Calculated properties

[hybrid DFT (HSE06)] Rb4H2ClBr (P2/m, monoclinic), external pressure of 6 GPa: lattice constant a = 7.324 Å, lattice constant b = 4.121 Å, lattice constant c = 7.143 Å, density = 3.740 g/cm³, mean distance to the nearest neighbour = 2.849 Å, mean distance from the Rb site to its 6 nearest neighbours = 2.954 Å
[r²SCAN+D3(BJ)] Pt2TiS2Se4 (P3m1, trigonal), external pressure of 2 GPa: lattice constant a = 3.606 Å, lattice constant c = 15.87 Å, density = 7.604 g/cm³, mean distance to the nearest neighbour = 2.465 Å, shortest distance from Ti to its first shell of neighbours = 2.436 Å, longest distance from Ti to its first shell of neighbours = 2.580 Å
[DFT (r2SCAN)] CdZnGe2Bi4 (I-4, tetragonal): lattice constant a = 6.470 Å, lattice constant c = 12.70 Å, density = 7.243 g/cm³, mean distance to the nearest neighbour = 2.762 Å, shortest distance from Bi to its first shell of neighbours = 2.739 Å, longest distance from Bi to its first shell of neighbours = 2.872 Å
[DFT (r2SCAN)] CrCuAl (P4/nmm): lattice constant a = 2.944 Å, lattice constant c = 8.509 Å, density = 6.420 g/cm³, mean distance to the nearest neighbour = 2.463 Å, mean distance from Cr to its 14 nearest neighbours = 2.671 Å
[DFT (r2SCAN)] Mg2SrCs2S4 (C2/m, monoclinic): lattice constant a = 16.32 Å, lattice constant b = 4.252 Å, lattice constant c = 8.202 Å, density = 3.275 g/cm³, mean distance to the nearest neighbour = 2.741 Å, β of the conventional cell = 109.1 °
[DFT (r2SCAN)] RuZr3 (Immm, orthorhombic): lattice constant a = 3.336 Å, lattice constant b = 4.905 Å, lattice constant c = 9.828 Å, density = 7.739 g/cm³, mean distance to the nearest neighbour = 2.798 Å
[DFT (r2SCAN)] La3As2 (C2/m, monoclinic): lattice constant a = 7.495 Å, lattice constant b = 4.334 Å, lattice constant c = 10.49 Å, density = 5.523 g/cm³, mean distance to the nearest neighbour = 3.007 Å, mean distance from As to its 6 nearest neighbours = 3.042 Å
[DFT (r2SCAN)] BaAu2Sn2 (I4/mmm): lattice constant a = 4.781 Å, lattice constant c = 11.61 Å, density = 9.619 g/cm³, mean distance to the nearest neighbour = 2.981 Å, shortest distance from Sn to its first shell of neighbours = 2.823 Å, longest distance from Sn to its first shell of neighbours = 2.823 Å
[DFT (r2SCAN)] normal spinel magnesium aluminate: lattice constant a = 8.084 Å, density = 3.577 g/cm³, mean distance to the nearest neighbour = 1.921 Å, shortest distance from Al to another atom = 1.918 Å; vs measured: a = 8.08 Å, density 3.6 g/cm³
[DFT (r2SCAN)] Ga3SiCN3 (Pm, monoclinic): lattice constant a = 5.141 Å, lattice constant b = 3.145 Å, lattice constant c = 5.456 Å, density = 5.482 g/cm³, mean distance to the nearest neighbour = 1.871 Å, β of the conventional cell = 90.33 °
[DFT (r2SCAN)] beta-beryllium oxide, -1.2% biaxial strain parallel to (001): lattice constant a = 4.557 Å, lattice constant c = 2.701 Å, density = 2.962 g/cm³, mean distance to the nearest neighbour = 1.610 Å, shortest distance from O to its first shell of neighbours = 1.610 Å, longest distance from O to its first shell of neighbours = 1.661 Å; vs measured: unstrained BeO (P42/mnm): a = 4.75, c = 2.47 Å (diffraction); unstrained BeO (rutile, P42/mnm): density 2.69 g/cm³ (high-temperature form, above about 2050 C)
[DFT (r2SCAN)] Ag2SrBaGe6 (Amm2, orthorhombic) (remark: doubtful: the k-mesh, or the interpolation on it, may be too coarse): lattice constant a = 6.524 Å, lattice constant b = 6.570 Å
[DFT (r2SCAN)] NiAs-type magnesium telluride (P63/mmc, hexagonal): lattice constant a = 4.208 Å, lattice constant c = 6.865 Å, density = 4.792 g/cm³, mean distance to the nearest neighbour = 2.975 Å, shortest distance from Te to its first shell of neighbours = 2.975 Å, longest distance from Te to its first shell of neighbours = 2.975 Å; vs measured: MgTe (wurtzite, P63mc): density 3.85 g/cm³
[DFT (r2SCAN)] Re4S4Te3Se (R3m, rhombohedral), +1% biaxial strain parallel to (0001): lattice constant a = 7.113 Å, lattice constant c = 17.52 Å, density = 8.662 g/cm³, mean distance to the nearest neighbour = 2.478 Å, shortest distance from Te to its first shell of neighbours = 2.808 Å, longest distance from Te to its first shell of neighbours = 2.812 Å
[DFT (r2SCAN)] Au5Cr (Cmmm, orthorhombic), -1.5% biaxial strain parallel to (001): lattice constant a = 4.093 Å, lattice constant b = 12.12 Å, lattice constant c = 4.125 Å, density = 16.83 g/cm³, mean distance to the nearest neighbour = 2.850 Å, shortest distance from Cr to its first shell of neighbours = 2.845 Å
[DFT (PBEsol)] Cd3SbBr2Cl (Pm): lattice constant a = 7.381 Å, lattice constant b = 4.674 Å, lattice constant c = 7.521 Å, density = 4.196 g/cm³, mean distance to the nearest neighbour = 2.624 Å, β of the conventional cell = 93.65 °
[hybrid DFT (HSE06)] cadmium sulfide (P42/mnm, tetragonal): lattice constant a = 7.157 Å, lattice constant c = 4.193 Å, density = 4.468 g/cm³, mean distance to the nearest neighbour = 2.522 Å; vs measured: CdS (greenockite, hexagonal, P63mc): density 4.82 g/cm³
[DFT (r2SCAN)] Zn3GaAlO6 (R3m): lattice constant a = 3.148 Å, lattice constant c = 41.54 Å, density = 5.434 g/cm³, mean distance to the nearest neighbour = 1.937 Å
[DFT (r2SCAN)] InAlN2 (R-3m), at 7.5 GPa: lattice constant a = 3.043 Å, lattice constant c = 15.14 Å, density = 6.968 g/cm³, mean distance to the nearest neighbour = 2.118 Å, shortest distance from N to its first shell of neighbours = 2.068 Å, longest distance from N to its first shell of neighbours = 2.266 Å
[DFT (r2SCAN)] Zn4BeSeTe4 (Imm2, orthorhombic), -0.75% biaxial strain parallel to (001): lattice constant a = 4.160 Å, lattice constant b = 20.93 Å, lattice constant c = 5.952 Å, density = 5.510 g/cm³, mean distance to the nearest neighbour = 2.506 Å, shortest distance from Te to its first shell of neighbours = 2.450 Å
[DFT (r2SCAN)] Ni5Hf (Cmmm, orthorhombic), +3% biaxial strain parallel to (100): lattice constant a = 3.514 Å, lattice constant b = 11.03 Å, lattice constant c = 3.763 Å, density = 10.75 g/cm³, mean distance to the nearest neighbour = 2.486 Å, shortest distance from Hf to its first shell of neighbours = 2.574 Å
[DFT (r2SCAN)] Tl2Al2SSe3 (P3m1, trigonal), -1% biaxial strain parallel to (0001): lattice constant a = 3.687 Å, lattice constant c = 15.46 Å, density = 6.674 g/cm³, mean distance to the nearest neighbour = 2.710 Å, shortest distance from Se to its first shell of neighbours = 2.551 Å, longest distance from Se to its first shell of neighbours = 2.561 Å
[HSE06+D3] copper(I) dicyanamide (Cmcm, orthorhombic): lattice constant a = 3.575 Å, lattice constant b = 6.214 Å, lattice constant c = 15.64 Å, density = 2.477 g/cm³, mean distance to the nearest neighbour = 1.290 Å, shortest distance from Cu to its first shell of neighbours = 1.809 Å; vs measured: a = 3.563, b = 6.111, c = 15.259 Å (293 K, powder X-ray diffraction, on the paper's own axes)
[DFT (r2SCAN)] AuPtRuV (Pmmm, orthorhombic) (remark: doubtful): lattice constant a = 3.813 Å, lattice constant b = 3.869 Å, lattice constant c = 4.046 Å, density = 15.13 g/cm³, mean distance to the nearest neighbour = 2.716 Å, shortest distance from V to its first shell of neighbours = 2.716 Å